| Compound | Space group | Case | Theory | Computed direct gap Eg,dir [eV] | experimental value |
|---|---|---|---|---|---|
| Al2AsSb | P-4m2 | -2% biaxial strain in the (001) plane | GW (G0W0 from PBE) | 1.411 | - |
| InGaAl₂N₄ | I4̄ | - | PBE0@PBE | 3.920 | - |
| zinc-blende ZnS | - | - | HSE06@PBE | 3.395 | band gap 3.7 eV (zinc blende) |
| delafossite AgInO2 | R-3m | at 5 GPa | HSE06@PBE | 2.664 | AgInO2 (3-layer polytype, R-3m) at ambient pressure: smallest direct gap 3.0 eV (powder, diffuse reflectance) |
| BeZnS₂ | P3m1 | - | GW (G0W0 from PBE) | 4.616 | - |
| cubic BAs | F-43m | -2.4% biaxial strain in the (111) plane | GW (G0W0 from PBEsol) | 3.660 | unstrained BAs (F-43m): smallest direct gap 4.12 eV (298 K, ellipsometry) |
| strontium selenide | Fm3̄m | on the lattice of CaSe | WC | 2.207 | unstrained SrSe (NaCl structure, Fm-3m): smallest direct gap 4.47 eV (2 K, at X) |
| B₂AsBi | P4̄m2 | - | r2SCAN meta-GGA | 0.872 | - |
| cubic lead magnesium tungstate | - | - | vdW-DF2 | 2.343 | - |
| ordered Ga₀.₂₅Al₀.₇₅As | R3m | - | DFT-LDA | 1.172 | Ga0.25Al0.75As (alloy, F-43m): smallest direct gap 2.42 eV (300 K, Schottky barrier photoresponse) |
| rutile-type silica | - | +2% uniaxial strain along [110] | DFT (PBEsol) | 5.189 | unstrained SiO2 (P42/mnm): optical gap 8.75 eV (single crystal, 290 K, optical absorption threshold) |
| germanium | - | at 1 GPa | r2SCAN meta-GGA | 0.469 | - |
| wurtzite BeO | P63mc | at 6 GPa | HSE06@PBE | 9.808 | BeO (P63mc) at ambient pressure: band gap 10.6 eV |
| TiSiC2 | R3m | +1.5% biaxial strain in the (0001) plane, other dimensions held | GW (G0W0 from PBE) | 1.964 | - |
| cristobalite-type BAsO4 | I-4 | at 9 GPa | r2SCAN meta-GGA | 5.824 | - |
| BAlN₂ | P4̄m2 | - | HSE06 hybrid DFT | 4.401 | - |